CaRu3SnGe in P-6m2 by mBEEF => N(E) within ~0.2 eV of E<sub>F</sub> 0.927 states/eV per atom, spin polarization near the Fermi level -36.68 %, maximum atom-resolved spin moment 0.683 Bohr magnetons
tetragonal InTaMg<sub>2</sub> in No. 123 by WC+SOC => N(E) within ~0.2 eV of E<sub>F</sub> 0.384 states/eV per atom, average band velocity magnitude at E<sub>F</sub> 4.624 10⁵ m/s
Ca2AgY in P4mm by TPSS => N(E) within ~0.2 eV of E<sub>F</sub> 1.150 states/eV per atom, average band velocity magnitude at E<sub>F</sub> 2.477 10⁵ m/s
YPt2Cu in P4/mmm by N12 => N(E) within ~0.2 eV of E<sub>F</sub> 0.169 states/eV per atom, average band velocity magnitude at E<sub>F</sub> 6.894 10⁵ m/s
Mg2TiGeO6 in C2/m by DFT (r2SCAN) => ΔE<sub>f</sub> -2.7 eV per atom
La3Te2S in P-3m1 by PET-OMat-S (machine-learned potential) => elastic stiffness c44 48.89 GPa, Poisson's ratio from the Hill-averaged bulk and shear moduli 0.305, aggregate compressional wave velocity V<sub>P</sub> 3.879 km s⁻¹, transverse elastic wave velocity in the polycrystal 2.055 km s⁻¹, Debye temperature Θ<sub>D</sub> from the average sound velocity 217.7 K
monoclinic Zn<sub>4</sub>Au<sub>3</sub>Ag<sub>3</sub> in No. 12 by LDA (VWN) => N(E) within ~0.4 eV of E<sub>F</sub> 0.255 states/eV per atom
Cd2Al2Se5 in P-3m1 by DFT (r2SCAN) => m<sub>h</sub>* (harmonic average over directions) 0.727 mₑ
tetragonal VK<sub>3</sub>O<sub>4</sub> in No. 121 by PET-OMat-S (machine-learned potential) => mean atomic volume 21 Å3/atom [experiment: volume 17.82 Å³/atom (diffraction)]
tetragonal Lu<sub>2</sub>Pd<sub>2</sub>PBiO<sub>2</sub> in No. 99 by optB88-vdW => N(E) within ~0.2 eV of E<sub>F</sub> 0.630 states/eV per atom
cubic WLaBaNaO<sub>6</sub> in No. 216 by DFT (PBEsol) (remark: without LO-TO splitting) => top zone-centre optical mode 865 cm^-1
tetragonal In<sub>2</sub>Te<sub>5</sub> in No. 87 by DFT-LDA => incompressibility 26 GPa
monoclinic Ba<sub>2</sub>SiSe<sub>5</sub> in No. 8 by DFT (r2SCAN) => electron effective mass 1.00 mₑ
Rb2ZnO2 in Ibam by DFT (PBEsol) => mean atomic volume 19 Å3/atom [experiment: Rb2ZnO2 (P21/c): volume 21.15 Å³/atom (diffraction)]
monoclinic SnCd<sub>2</sub>O<sub>4</sub> in No. 12 by HISS => calculated minimum direct band gap 2.915 eV, m<sub>h</sub>* (harmonic average over directions) 1.642 mₑ
trigonal SrBa<sub>2</sub>As<sub>2</sub> in No. 164 by vdW-DF2 => mean atomic volume 40 Å3/atom
monoclinic BiScSb<sub>2</sub>Se<sub>2</sub>Te<sub>4</sub> in No. 6, +0.5% equibiaxial strain in (010) by r²SCAN+D3(BJ) (remark: without LO-TO splitting) => top zone-centre optical mode 232 cm^-1
orthorhombic Al<sub>3</sub>GaIn<sub>2</sub>P<sub>6</sub> in No. 21 by DFT (r2SCAN) => mean atomic volume 22 Å3/atom
Ca2Pd in I4/mcm by hybrid DFT (HSE06) => calculated band gap 0.0 eV
orthorhombic Ga<sub>2</sub>Se<sub>3</sub> by DFT (r2SCAN) => calculated minimum direct band gap 1.171 eV [experiment: Ga2Se3 (α, sphalerite, F-43m): smallest direct gap 2.1 eV]
4H-Ge, under uniaxial strain of -1.6% in the [11-20] direction by hybrid DFT (HSE06) => cell length a 4.008 angstrom, lattice constant c 13.19 angstrom, mass density 5.314 g/cm3, mean nearest-neighbor separation 2.444 angstrom, shortest Ge nearest-neighbour distance 2.444 angstrom, largest Ge–ligand distance in the first coordination shell 2.475 angstrom [experiment: unstrained Ge (4-layer polytype, P63/mmc): a = 3.99, c = 13.107 Å (powder X-ray diffraction refinement); unstrained Ge (diamond cubic, Fd-3m): density 5.35 g/cm³ (given as specific gravity)]
tetragonal MnFr<sub>2</sub>I<sub>2</sub>Cl<sub>4</sub> in No. 139, +1% equibiaxial strain in (001) by PBEsol+SOC => maximum atom-resolved spin moment 3.325 Bohr magnetons, max. abs. orbital moment on a single atom 0.010 Bohr magnetons
monoclinic Cd<sub>2</sub>Pb<sub>4</sub>Se<sub>5</sub>S in No. 12 by HISS => calculated band gap 1.0 eV
orthorhombic Cu<sub>3</sub>AgRu<sub>2</sub> in No. 38, external pressure of 6 GPa by r²SCAN+rVV10 => N(E) within ~0.2 eV of E<sub>F</sub> 1.083 states/eV per atom
rhombohedral Mg<sub>3</sub>Cd<sub>2</sub>S<sub>2</sub>Te<sub>3</sub> in No. 160, +2% equibiaxial strain in (0001) by HISS => calculated band gap 1.9 eV
orthorhombic TaZrB<sub>4</sub> in No. 71 by MS2 (remark: doubtful: it includes the strain energy of another functional's geometry) => ΔE<sub>f</sub> -0.8 eV per atom
rhombohedral AlCuO<sub>2</sub> in No. 166 by DFT (PBEsol) => mean atomic volume 9 Å3/atom [experiment: volume 10.04 Å³/atom (diffraction)]
trigonal Hg<sub>4</sub>SSe<sub>2</sub>Te in No. 156 by DFT (r2SCAN) => mass density 7.722 g/cm3, mean nearest-neighbor separation 2.659 angstrom, cell length a 4.393 angstrom, lattice constant c 14.41 angstrom, mean distance between the mercury site and the 4 closest atoms 2.697 angstrom
tetragonal PbSrP in No. 129, external pressure of 4.5 GPa by optB88-vdW => min. optical phonon freq. at Γ (imag. as negative) 37.03 cm^-1
hexagonal MoP in No. 187, +1.5% equibiaxial strain in (0001) by GW (G0W0@PBE) => N(E) within ~0.2 eV of E<sub>F</sub> 0.449 states/eV per atom, average band velocity magnitude at E<sub>F</sub> 5.801 10⁵ m/s
Rh5Zn in P4/mmm, +0.8% biaxial strain in the (001) plane by hybrid DFT (HSE06) => N(E) within ~0.2 eV of E<sub>F</sub> 0.828 states/eV per atom, energy relative to the unstrained structure 2.048 meV per atom, mean in-plane stress (negative in compression) 2.681 GPa
rhombohedral Zn<sub>3</sub>CdSe<sub>2</sub>Te<sub>2</sub> in No. 160 by HSEsol => electron effective mass 0.12 mₑ